With DFT-LDA, we obtain for CoSc₃BC₃ [No. 8] (-0.75% uniaxial strain parallel to [100]) a volume of 10.8 Å³/atom.

With PBE+U, we obtain for Tl6CoO4 [P42/nmc] a volume of 27.2 Å³/atom.

With DFT (PBE), we obtain for Au₂BC₂ [No. 139] a volume of 14.6 Å³/atom.

In experiments on ZrN (Fm-3m), the volume is 11.99 Å³/atom (diffraction). With AM05, we obtain for B1 zirconium nitride a volume of 11.8 Å³/atom.

Calculations on Ga₃P₂Sb [No. 156] ((0001)-plane biaxial strain: -1%) with PET-OMAD-S (machine-learned potential) yield a volume of 22.3 Å³/atom.

Calculations on InAlN2 [P3m1] (-1% biaxial strain in the (0001) plane) with revPBE yield a volume of 13.4 Å³/atom.

With WC, we obtain for the yttrium scandium nitride YSc₂N₃ [No. 164] a volume of 12.2 Å³/atom.

Experiment gives Ir3Ta (Pm-3m) a volume of 14.67 Å³/atom (diffraction). With r2SCAN meta-GGA, we obtain for L12 Ir₃Ta [No. 221] a volume of 14.9 Å³/atom.

With BLYP, we obtain for ordered MoGe₀.₅Si₁.₅ [No. 38] a volume of 14.9 Å³/atom.

Calculations on the cadmium lead sulfide CdPbS₂ [No. 115] with BLYP yield a volume of 33.2 Å³/atom.

With PET-OMat-S (machine-learned potential), we obtain for the zirconium iron telluride Zr₆FeTe₂ [No. 189] (-1.5% uniaxial strain parallel to [1-100]) a volume of 21.2 Å³/atom.

With SevenNet-l3i5 (machine-learned potential), we obtain for the lead titanium tantalum oxide Pb₂TiTaO₆ [No. 123] (-1% uniaxial strain parallel to [100]) a volume of 13.2 Å³/atom.

Calculations on ordered PbHf₀.₅Ti₀.₅O₃ [No. 107] ((100)-plane biaxial strain: +2%) with r2SCAN meta-GGA yield a volume of 13.6 Å³/atom.

Experiment gives unstrained KNbO3 (P4mm) a volume of 12.98 Å³/atom (diffraction). With DFT (PBE), we obtain for tetragonal potassium niobate (+2.4% uniaxial strain parallel to [100]) a volume of 13.6 Å³/atom.

With PET-OMAD-S (machine-learned potential), we obtain for WTeO₃Se₃ [No. 35] a volume of 26.5 Å³/atom.

Calculations on ZnLi₂OSe [No. 123] (-1.2% uniaxial strain parallel to [100]) with MACE-MPA-0 (machine-learned potential) yield a volume of 13.1 Å³/atom.

With MACE-MPA-0 (machine-learned potential), we obtain for AuCuSi4Sn4 [C2] a volume of 20.8 Å³/atom.

Calculations on SnGeSi₁₀ [No. 8] with AM05 yield a volume of 21.3 Å³/atom.

In the lab, Cu (Fm-3m) shows a volume of 11.81 Å³/atom (diffraction). Calculations on copper (Cu) [No. 225] with DFT (PBE) yield a volume of 12.1 Å³/atom.

With SevenNet-l3i5 (machine-learned potential), we obtain for CuPdNiGa intermetallic [No. 216] a volume of 13.1 Å³/atom.

Calculations on the tin platinum selenide Sn₂PtSe₆ [No. 164] with DFT-LDA yield a volume of 23.1 Å³/atom.

In experiments on Pt (Fm-3m), the volume is 15.08 Å³/atom (diffraction). With vdW-DF2, we obtain for fcc platinum a volume of 17.4 Å³/atom.

Calculations on the calcium nickel oxide Ca₂Ni₃O₅ [No. 71] with CHGNet 0.3.0 (machine-learned potential) yield a volume of 11.7 Å³/atom.

Experiment gives InN (P63mc) a volume of 15.39 Å³/atom (diffraction). With PET-OMat-S (machine-learned potential), we obtain for InN [F-43m] a volume of 16.1 Å³/atom.